DFT results

Crystal	Symmetry	System	experiment	Theory	Volume [Å³ per atom]
ordered Mg$_{0.5}$Zn$_{0.5}$S$_{0.75}$Se$_{0.25}$	Pm	-0.8% axial strain in the [010] direction	-	DFT-PBEsol	21.6
Ga$_{4}$Mn	Im$\bar{3}$m	external pressure of 8 GPa	-	DFT (LDA)	15.4
Cu$_{2}$AuAgSr$_{2}$Si$_{4}$	C222	-	-	HSEsol	18.3
ordered Sn$_{0.25}$Ge$_{0.75}$	R3m	+1.5% (0001) biaxial strain	-	DFT-r2SCAN	26.5
Ti2Au4Ni2B	I4/mmm	-	-	SevenNet-l3i5 (machine-learned potential)	15.3
Cu3AsTe2Se2	C2	+2% uniaxial strain along [001]	-	DFT-r2SCAN	24.0
TiHfSi	I4/mmm	-	-	PET-OMat-S (machine-learned potential)	17.2
ZnSn4SeTe4	I4mm	-	-	r2SCAN+rVV10	29.2
In$_{2}$S$_{3}$	R$\bar{3}$c	+1% (10$\bar{1}$0) biaxial strain	unstrained In2S3 (R-3c): volume = 21.83 Å³/atom (diffraction)	r2SCAN+D4	22.3
ordered BeS$_{0.5}$Se$_{0.5}$	P$\bar{4}$m2	external pressure of 8 GPa	-	DFT-HSE06	14.4
Zn$_{2}$Cd$_{2}$CaTe$_{5}$	R3m	-	-	PET-OMat-S (machine-learned potential)	35.1
Y$_{2}$La$_{3}$Mg	P4/mmm	-0.75% axial strain in the [110] direction	-	MACE-MPA-0 (machine-learned potential)	33.8
Si5CGe4	I-4m2	at 12 GPa	-	HSE12s	16.9
Ni$_{2}$ZrSi$_{2}$	I4/mmm	-1.2% (001) biaxial strain	unstrained Ni2ZrSi2 (I4/mmm): volume = 13.61 Å³/atom (diffraction)	DFT-r2SCAN	13.4
TaSi$_{3}$Ge$_{4}$	Pm	-	-	DFT-HSE06	22.7
InAl$_{3}$P$_{3}$Bi	P3m1	-	-	DFT-HSE06	24.3